Computed values

Task: estimate the DFT (PBE) result for Zn₄InAlO₇ (P6₃/mmc).
Answer: volumetric mass density 5.507 g/cm3, average nearest-neighbor distance 1.978 angstrom, lattice constant a 3.288 angstrom, c lattice constant 33.20 angstrom and mean Al-site bond distance (CN = 5) 1.899 angstrom
Experiment gives it a = 3.277, c = 32.72 Å ((1,4)-type).

Task: estimate the SevenNet-l3i5 (machine-learned potential) result for HfTi3Si4 (Pmmm) (+4.5% biaxial strain in the (001) plane).
Answer: volume 16 Å^3/atom

Task: estimate the bond-order (force field) result for cadmoselite (CdSe) (uniaxially strained by +3% along [0001]).
Answer: strain energy Es 5.352 meV/atom and σ (uniaxial, tension positive) 2.089 GPa

Task: estimate the DFT (PBE) result for ordered HgS₀.₅Se₀.₅ (R-3m) (lattice fixed to that of Pb₂SSe).
Answer: density of states within about 0.2 eV of the Fermi energy 0.546 states/eV per atom and mean magnitude of the group velocity on the Fermi surface 4.147 10⁵ m/s

Task: estimate the r2SCAN meta-GGA result for In₂AlSb₂As (P3m1) (under biaxial strain of -1.2% in the (0001) plane).
Answer: strain energy Es 3.136 meV/atom and mean biaxial stress (tension positive) -1.369 GPa

Q: What does DFT-LDA give for ordered Ti₀.₅Hf₀.₅WSi₂ (Pmm2)?
A: The density of states within about 0.2 eV of the Fermi energy is 0.396 states/eV per atom.

Q: What does HSE06@PBE give for AlNO4 (I-4)?
A: The calculated min. direct gap is 8.678 eV.

Q: What does DFT (PBEsol) give for Rb2AgInF6 (Fm-3m) (on the lattice of Cs2AgInF6)?
A: The lowest optical phonon frequency at Γ (imaginary shown as negative) is -60.65 cm⁻¹, the orientationally averaged electronic relative permittivity εr,∞ is 2.519, the direction-averaged n(0) is 1.587 and the birefringence n∥ − n⊥ relative to the optic axis is 0.000.

Q: What does SevenNet-l3i5 (machine-learned potential) give for MnFe₂CoB₂ (Cmm2)?
A: The modulus of rigidity (Hill average) is 102.2 GPa, the modulus of elasticity (Hill average) is 269.3 GPa, the ν (Hill average) is 0.318, the longitudinal acoustic velocity (polycrystalline average) is 7.060 km s⁻¹, the S-wave velocity of the polycrystalline material is 3.645 km s⁻¹ and the elastic Debye temperature θD is 586.4 K.

Task: estimate the DFT (PBE) result for ScBiO₃ (R32).
Answer: conduction-band effective mass 2.49 m₀

Q: What does DFT (PBE) give for K2HgTiTe4 (I-42m) (-3% biaxial strain in the (001) plane)?
A: The strain energy Es is 7.433 meV/atom and the mean biaxial stress (tension positive) is -1.153 GPa.

Q: What does DFT (PBEsol) give for HfMoN₂ (P-6m2) (under biaxial strain of -0.75% in the (0001) plane)?
A: The volume is 10 Å^3/atom.

Task: estimate the SevenNet-l3i5 (machine-learned potential) result for ordered InGa₀.₅Al₀.₅Se₃ (R3).
Answer: volume 24 Å^3/atom

Task: estimate the DFT (PBE) result for La₃LuO₆ (R-3).
Answer: conduction-band effective mass 0.59 m₀

Task: estimate the DFT (PBEsol) result for ZrSi (Cmmm).
Answer: volume 17 Å^3/atom
Experiment gives ZrSi (Cmcm) a volume of 17.49 Å³/atom (diffraction).

Q: What does MS2 give for SnZnO₂ (P4mm) (remark: doubtful: it includes the strain energy of another functional's geometry)?
A: The E_form is -1.1 eV/atom.

Task: estimate the r2SCAN meta-GGA result for ZrW₅N₆ (P-31m) (uniaxially strained by -1% along [1-100]).
Answer: density of states within about 0.4 eV of the Fermi energy 0.419 states/eV per atom

Task: estimate the DFT (PBEsol) result for ordered Cs₀.₅K₁.₅Se₃ (Cm).
Answer: average distance from the K site to its first coordination shell 3.442 angstrom

Task: estimate the DFT (PBE) result for GeSb₂S₄ (I-4m2) (pressurized to 0.5 GPa).
Answer: volume 23 Å^3/atom

Task: estimate the DFT (PBE) result for CoAl (P6₃/mmc) (spins antiparallel between neighbouring (0001) planes) (remark: doubtful: it includes the strain energy of another functional's geometry).
Answer: total energy with respect to the ferromagnetically initialised solution -7.33 meV per Co atom

Task: estimate the RPBE result for a 2D sheet of HfVS₄ (biaxially strained in plane by +2%).
Answer: net magnetization 0.2 μB per atom

Task: estimate the PET-OMAD-S (machine-learned potential) result for TaCu (R-3m).
Answer: lowest optical phonon frequency at Γ (imaginary shown as negative) 107.3 cm⁻¹

Task: estimate the r²SCAN+rVV10 result for 2H-WSe₂ (P6₃/mmc) (under biaxial strain of -3% in the (0001) plane).
Answer: calculated energy band gap 1.2 eV
As measured, unstrained WSe2 (P63/mmc) has a band gap of 1.16 eV (single crystal, indirect, photocurrent spectroscopy).

Task: estimate the revPBE+D3(BJ) result for AuSn₂Sb₂ (P-3m1) (pressurized to 2 GPa).
Answer: density of states within about 0.2 eV of the Fermi energy 0.512 states/eV per atom